Calculated properties

[r²SCAN+rVV10] Br2I2Se3 (C2/m): V/N = 34.7 A^3/atom
[DFT-PBE] Cl4Hg3Te (P3): V/N = 42.7 A^3/atom
[DFT-PBE] Cu2FeS6 (Pnnm): V/N = 15.8 A^3/atom
[DFT-r2SCAN] Pt2Sb (I4/mmm): V/N = 19.4 A^3/atom
[DFT-r2SCAN] BaYTa2N5 (P4/mmm): V/N = 14.0 A^3/atom
[r²SCAN+U] Mn(AsF6)2 (manganese(II) hexafluoroarsenate) (R-3): V/N = 13.1 A^3/atom
[r²SCAN+D4] N2S3Cl (P-1): V/N = 19.1 A^3/atom [lab value: N2S3Cl (Pbca): volume 19.44 Å³/atom (diffraction)]
[DFT-r2SCAN] Th3PaO8 (I4/mmm): V/N = 14.5 A^3/atom